PBE0@PBE run on BaHf2O6Pb (Pmm2) finished: theoretical minimum vertical band gap = 5.695 eV
HSE06@PBE run on AlGa3In2N6 (Pm), biaxial ε_∥ = -1.5%, (001) plane finished: theoretical minimum vertical band gap = 1.597 eV
DFT-PBE run on Hf2LaNaO6 (Amm2), pressure: 6 GPa finished: theoretical minimum vertical band gap = 3.919 eV
GFN1-xTB (tight binding) run on Ag3Br2Cl2Li (P4mm), +2% strain applied along the [100] axis finished: theoretical minimum vertical band gap = 2.669 eV
HSEsol run on CuPt-type As2GaIn finished: theoretical minimum vertical band gap = 0.414 eV; vs measured: Ga0.5In0.5As (alloy, F-43m): band gap 0.81 eV
HSE06@PBE run on NbO5Ta (Pmm2), biaxial ε_∥ = -1%, (100) plane finished: theoretical minimum vertical band gap = 4.527 eV
HSEsol run on baddeleyite O2Ti finished: theoretical minimum vertical band gap = 3.731 eV; vs measured: O2Ti (anatase, I41/amd): smallest direct gap 3.98 eV (experiment quoted from earlier work)
DFT-PBE run on 4H-CSi (P63mc), biaxial ε_∥ = +0.5%, (0001) plane finished: theoretical minimum vertical band gap = 3.353 eV; vs measured: unstrained CSi (3C, F-43m): smallest direct gap 6.0 eV (298 K)
GW (G0W0 from PBE) run on rock-salt BaSe, +3.6% strain applied along the [111] axis finished: theoretical minimum vertical band gap = 3.282 eV; vs measured: unstrained BaSe (NaCl structure, Fm-3m): smallest direct gap 3.66 eV (2 K, at X)
HSE06@PBE run on F2INaO2 (Cmcm), biaxial ε_∥ = +2.4%, (010) plane finished: theoretical minimum vertical band gap = 6.022 eV
optB88-vdW run on WSeTe (P63mc), -1.5% biaxial strain in the (0001) plane finished: theoretical minimum vertical band gap = 1.400 eV
DFT-HSE06 run on Al2MoO6 (P42/mnm) finished: theoretical minimum vertical band gap = 2.180 eV
GW (G0W0 from PBE) run on O3W (Pm-3m), uniaxial [111] strain of +3%, laterally clamped finished: theoretical minimum vertical band gap = 1.841 eV; vs measured: unstrained O3W (P21/c): smallest direct gap 3.5 eV (direct optical gap, photoelectrochemical)
DFT-PBEsol run on Ca2MgH4P2O10 (P-1), +1% biaxial strain in the (001) plane finished: theoretical minimum vertical band gap = 5.580 eV
GLLB-SC run on CaO6PbTi2 (P4/mmm) finished: theoretical minimum vertical band gap = 3.054 eV
WC run on Cd4HgTe6Zn (Pm) finished: theoretical minimum vertical band gap = 0.281 eV
DFT-PBE run on Ge3Ru4Si (R3), biaxial ε_∥ = -1%, (11-20) plane (remark: doubtful: the gap is so narrow that the bands may be crossed or inverted) finished: theoretical minimum vertical band gap = 0.243 eV
RPBE run on Hf3GeO8 (P-4m2) finished: theoretical minimum vertical band gap = 1.316 eV
LAK run on O5TaV (Pm) finished: theoretical minimum vertical band gap = 1.662 eV
GFN1-xTB (tight binding) run on Ag2BrI (C2/m), +1.2% shear strain between [010] and [100] finished: theoretical minimum vertical band gap = 1.720 eV
DFT-HSE06 run on AlGe2S5Sb, 2D sheet, +0.8% equibiaxial in-plane strain finished: theoretical minimum vertical band gap = 1.035 eV
DFT-PBE run on Hf2O8TiZr (Cm), pressure: 8 GPa finished: theoretical minimum vertical band gap = 3.226 eV
HSE06@PBE run on α-quartz SiO2 (P3221), +2.4% biaxial strain in the (0001) plane finished: theoretical minimum vertical band gap = 7.856 eV; vs measured: unstrained SiO2 (P42/mnm): optical gap 8.75 eV (single crystal, 290 K, optical absorption threshold)
HSE06@PBE run on NaLiTa2Se6 (R3) finished: theoretical minimum vertical band gap = 1.413 eV
DFT-PBE run on AlIn2Sb3 (Imm2) finished: theoretical minimum vertical band gap = 0.270 eV
DFT (LDA) run on Mg5S4Se4Zn3 (Cm) finished: theoretical minimum vertical band gap = 1.698 eV
PBEsol+D3 run on rock-salt AlN, -1% strain applied along the [111] axis finished: theoretical minimum vertical band gap = 5.858 eV; vs measured: AlN (F-43m): smallest direct gap 5.93 eV (film, spectroscopic ellipsometry)
GW (G0W0 from PBE) run on Ga2InN3 (I-4m2), +2% strain applied along the [001] axis finished: theoretical minimum vertical band gap = 1.364 eV
DFT-PBE run on AlGaIn2O6 (P-6m2), biaxial ε_∥ = -1.5%, (11-20) plane finished: theoretical minimum vertical band gap = 2.038 eV
DFT-PBEsol run on GeO8Si2Sn (Pm), biaxial ε_∥ = -1%, (001) plane finished: theoretical minimum vertical band gap = 2.417 eV
HSE03 run on CdGa2MgO8Sc2 (Pm) finished: theoretical minimum vertical band gap = 3.920 eV
DFT-r2SCAN run on FeIP (Pmn21) finished: theoretical minimum vertical band gap = 0.900 eV